Simulation summary

| formula | space group | system | theory | remark | result | expt. |
|---|---|---|---|---|---|---|
| BeZnSe2 | No. 115 | - | r2SCAN | - | V/N 20 Å^3/atom | - |
| ordered Cs0.5K0.5H | No. 160 | - | vdW-DF | - | V/N 29 Å^3/atom | - |
| Rb2CrBr4 | No. 139 | - | HISS | - | maximum site-projected spin moment 3.735 μ_B | - |
| Pt7Ag | No. 225 | - | WC | - | DOS near EF (about ±0.2 eV) 1.259 states/eV per atom | - |
| HfZrPb | No. 129 | - | MACE-MPA-0 (machine-learned potential) | - | V/N 24 Å^3/atom | - |
| delta-Al3Ni2 | - | -3% [11-20] uniaxial strain, lateral dimensions fixed | MACE-MPA-0 (machine-learned potential) | without LO-TO splitting | maximum zone-center phonon frequency (no LO-TO splitting) 383 cm^-1 | - |
| Al2BAs3 | No. 156 | +3% biaxial strain in (0001), no Poisson relaxation | TASK | - | theoretical minimum direct band gap 0.737 eV | - |
| ordered In0.75Ga0.25Sb | No. 166 | - | HISS | - | DOS near EF (about ±0.2 eV) 0.498 states/eV per atom | - |
| SrLa | No. 187 | - | PET-OMat-S (machine-learned potential) | - | ΔHf 0.2 eV per atom | - |
| full-Heusler LuPd2Sn | - | - | PBEsol | without LO-TO splitting | maximum zone-center phonon frequency (no LO-TO splitting) 137 cm^-1 | - |
| ordered In0.6Al0.4P0.8Sb0.2 | No. 44 | - | r2SCAN | - | V/N 25 Å^3/atom | - |
| NiCu4In | No. 191 | - | r2SCAN | - | DOS near EF (about ±0.4 eV) 0.422 states/eV per atom; maximum zone-centre phonon frequency ω_max of the modelled cell 248.3 cm^-1 | - |
| Sc3ZrTi2Co6 | No. 65 | - | r²SCAN+rVV10 | doubtful: it includes the strain energy of another functional's geometry | ΔHf -0.4 eV per atom | - |
| Zn3Ge | Pm-3m | - | LDA (VWN) | - | DOS near EF (about ±0.2 eV) 0.363 states/eV per atom | - |
| Hf2ZrAl | No. 123 | - | SCAN | - | V/N 20 Å^3/atom | - |
| ordered Hf0.5Zr0.25Ti0.25O2 | No. 35 | -2.4% (001) biaxial strain | r2SCAN | - | V/N 12 Å^3/atom | - |
| NaAgCdGeSe4 | No. 82 | - | r2SCAN | - | electron effective mass 0.16 m₀ | - |
| 4H-germanium | - | starting from the P63/mmc structure | r2SCAN | - | ρ_calc 5.289 g/cm^3; average nearest-neighbor distance 2.452 angstrom; cell length a 4.004 angstrom; unit-cell parameter c 13.14 angstrom; shortest interatomic distance involving Ge 2.450 angstrom | a = 3.99, c = 13.107 Å (4-layer polytype, powder X-ray diffraction refinement); Ge (fcc, Fd-3m): density 5.32 g/cm³ (293 K) |
| W3Nb | No. 223 | - | HSE06 | doubtful | DOS near EF (about ±0.2 eV) 0.610 states/eV per atom | - |
| PbClI | No. 156 | with the lattice vectors of CaClI | HSE06 | - | theoretical minimum direct band gap 3.357 eV | - |
| LaMnSi3 | No. 107 | - | LAK | - | DOS near EF (about ±0.2 eV) 0.591 states/eV per atom | - |
| InGa5Se5S | No. 8 | P = 3 GPa | r²SCAN+D3(BJ) | - | V/N 23 Å^3/atom | - |
| ordered MgSe0.5Te0.5 | No. 166 | - | MACE-MPA-0+D3(BJ) (machine-learned potential) | without LO-TO splitting | maximum zone-center phonon frequency (no LO-TO splitting) 295 cm^-1 | - |
| Sc2ZnIn | No. 123 | - | PBEsol | - | ΔHf -0.5 eV per atom | - |